Q: What does DFT (r2SCAN) give for cubic TaZn2 [Fd-3m, No. 227]?
A: The mean atomic volume is 14.5 A^3/atom.

Q: What does PBE+D4 give for elpasolite-type Cs2KAgF6?
A: The density of electronic states g(E) within roughly 0.2 eV on either side of the Fermi level is 1.049 states/eV per atom.

Q: What does PET-OMat-S (machine-learned potential) give for CuAl2-type Zr2Rh (biaxially strained by -2.25% in the (001) plane) (remark: without LO-TO splitting)?
A: The top zone-centre optical mode is 208 1/cm.

Q: What does DFT (PBEsol) give for wurtzite gallium monoarsenide [P63mc, No. 186]?
A: The VRH shear modulus G is 42.77 GPa, the E_Hill is 106.5 GPa, the C11 is 132.9 GPa, the C12 is 45.27 GPa and the C13 is 29.13 GPa.
Measurements on GaAs (F-43m) find a Young's modulus of 116 GPa. Measurements on GaAs (phase not stated) find a shear modulus of 46.6 GPa (isotropic average).

Task: estimate the r2SCAN+rVV10 result for monoclinic WAsI [Pm, No. 6] (-4.5% biaxial (001) strain at constant perpendicular cell length).
Answer: density of electronic states g(E) within roughly 0.4 eV on either side of the Fermi level 0.440 states/eV per atom

Task: estimate the DFT-LDA result for alpha-Ga4GeO8 (sheared by +2.25% between the [010] and [001] axes).
Answer: computed lowest direct bandgap 2.151 eV

Q: What does rigid-ion Morse (force field) give for cubic cobalt(II) chromite [F-43m, No. 216]?
A: The mean atomic volume is 10.5 A^3/atom.
Experiment gives CoCr2O4 (Fd-3m) a volume of 10.34 Å³/atom (diffraction).

Q: What does DFT (PBE) give for trigonal Na3AsP2H18 [P-3m1, No. 164]?
A: The a is 6.496 angstrom, the cell parameter along the c axis is 6.088 angstrom, the theoretical density is 1.671 g/cm^3, the mean NN distance is 1.659 angstrom, the minimum first-shell distance around As is 1.634 angstrom and the first-shell As bond distance (max.) is 1.634 angstrom.